Calculations on ZrNi2Si2 (I4/mmm) (+2.4% biaxial strain in the (001) plane) with HISS yield a volume of 14 Å³/atom. In the lab, unstrained ZrNi2Si2 (I4/mmm) shows a volume of 13.61 Å³/atom (diffraction).
Calculations on ZrNb2Pt (P42/mmc) with r²SCAN yield a resistivity from phonons at 300 K (in the basal plane) of 54.28 μΩ cm, a resistivity from phonons at 300 K (along c) of 24.94 μΩ cm, an electron-phonon coupling constant λ of 0.397 and an electrons' mean free path at 300 K of 5.055 nm.
Calculations on orthorhombic ordered Hf₀.₂₅Zr₀.₇₅ (Pmm2) with HSE06 (remark: doubtful) yield a mean Fermi velocity of 4.895 10⁵ m/s.
With r2SCAN+D3(BJ)-ATM, we obtain for TiPtTe4 (P-3m1) a density of states within about 0.2 eV of the Fermi level of 0.410 states/eV per atom.
With PBEsol, we obtain for tetragonal Sr₂Ag₂SeTeF₂ (P4mm) an energy of formation of -2.0 eV/atom.
Calculations on hexagonal HfMoNi₆ (P6̄m2) with r²SCAN yield a density of states within about 0.2 eV of the Fermi level of 0.684 states/eV per atom.
Calculations on tetragonal VWMo₂Si₈ (P4/mmm) with HSE06 yield a bulk modulus of 223 GPa.
Calculations on orthorhombic Ba₂SrO₃ (Immm) (-1.5% uniaxial strain along [010]) with PBEsol yield a lowest optical phonon at the zone centre (negative if imaginary) of 60.74 cm⁻¹, a mean electronic relative permittivity of 4.194 and a long-wavelength refractive index (mean over directions) of 2.048.
Calculations on rhombohedral GaIn₄As₃P₂ (R3m) with r²SCAN (remark: without LO-TO splitting) yield a top optical phonon of 331 cm-1.
Calculations on RbC (P-62m) with DD-PBE0 yield a calculated band gap of 6.5 eV.
Calculations on hexagonal ZrAuAl (P6₃/mmc) (-1.5% uniaxial strain along [11-20]) with r²SCAN yield a volume of 18 Å³/atom.
With HLE16, we obtain for chalcopyrite-type zinc germanium diphosphide a mean electronic relative permittivity of 9.016 and a long-wavelength refractive index (mean over directions) of 3.003. In experiments on it, the electronic permittivity is 10.07 (chalcopyrite) and the refractive index is 3.09 (chalcopyrite).